DFT results

According to GGA-PBEsol, β-bismuth tetratitanate (+1% (001) biaxial strain) has a lowest ω_opt(Γ) (< 0 if imaginary) of -36.15 cm⁻¹.

At the r²SCAN level, Cs4TlCl5 (space group I4) (+2.4% [100] uniaxial strain) shows a lowest ω_opt(Γ) (< 0 if imaginary) of 32.36 cm⁻¹, an average high-frequency dielectric constant of 2.543 and a directionally averaged long-wavelength refractive index of 1.595.

At the r2SCAN0 level, Zn3CdSSe2Te (space group P1) (-0.8% [001] uniaxial strain) shows a calculated Eg of 2.94 eV.

According to HISS, TaNb3Ni2 (space group Amm2) (-2.4% biaxial strain in the (100) plane) has a calculated Eg of 0.00 eV.

At the r²SCAN level, CaRhZn5 (space group P4/mmm) shows a volume per atom of 18.1 Å3/atom.

At the HSE level, BeZnSi2SbP3 (space group P1) shows a volume per atom of 19.6 Å3/atom.

According to SCAN, Ta2RuRh (space group Fm-3m) has a near-Fermi-level density of states (DOS, window half-width ≈ 0.2 eV) of 1.345 states/eV per atom and a Fermi velocity averaged over the Fermi surface of 3.424 10⁵ m/s.

At the GGA-PBEsol level, CsRbK2Au2Bi2 (space group Pm) shows a volume per atom of 37.6 Å3/atom.

At the rev-vdW-DF2 level, CaYZn4 (space group Immm) shows a near-Fermi-level density of states (DOS, window half-width ≈ 0.2 eV) of 0.590 states/eV per atom.

According to r²SCAN, zirconium sulfocarbide MAX phase (+1.5% (10-10) biaxial strain) has a ρ(300 K) of 17.6 micro-ohm cm. Experiment gives unstrained Zr2CS (211 MAX phase, hexagonal, P63/mmc) a resistivity of 176 μΩ cm (ceramic, 99.2% dense, 293.15 K, four-probe).

At the GGA-PBEsol level, Sc3NiGa2Al3 (space group P-62m) shows a C33 of 177.6 GPa, a C44 of 102.7 GPa, a VRH Poisson's ratio of 0.197, a longitudinal sound velocity vl (polycrystalline) of 6.774 km/s, a speed of sound (shear waves, polycrystal) of 4.162 km/s and a θD^el of 534.9 K.

According to r²SCAN, Bi2O2Se (space group I4/mmm) (at 2.5 GPa) has a C33 of 142.5 GPa, a C44 of 17.02 GPa, a VRH Poisson's ratio of 0.341, a longitudinal sound velocity vl (polycrystalline) of 3.876 km/s, a speed of sound (shear waves, polycrystal) of 1.904 km/s and a θD^el of 242.3 K. Experimentally, Bi2O2Se (I4/mmm) at ambient pressure has a Poisson's ratio of 0.36, a longitudinal speed of sound of 3.541 km/s and a transverse speed of sound of 1637 m/s.

At the GGA-PBEsol level, Pb2GeSiO8 (space group C2/m) (at the lattice parameters of Sn2GeSiO8) (remark: doubtful: a control may not isolate what it is meant to, or may not be quite as described; without LO-TO splitting) shows an ω_max(Γ) of 812 cm⁻¹.

At the r²SCAN level, In2AlP3 (space group P-3m1) (-1% (0001) biaxial strain) shows a volume per atom of 18.9 Å3/atom.

According to r²SCAN, RbLiMgSe2 (space group I-4m2) has a volume per atom of 26.2 Å3/atom.

At the GGA-PBEsol level, Cs2MgH4 (space group I4/mmm) shows a lattice parameter a of 4.231 Å, a c-axis lattice parameter of 14.59 Å, a volumetric mass density of 3.741 g/cm^3 and a nearest-neighbor distance averaged over all atoms of 2.294 Å. As measured, Cs2MgH4 (I4/mmm) has a = 4.326, c = 14.76 Å (X-ray and neutron powder diffraction at ambient conditions).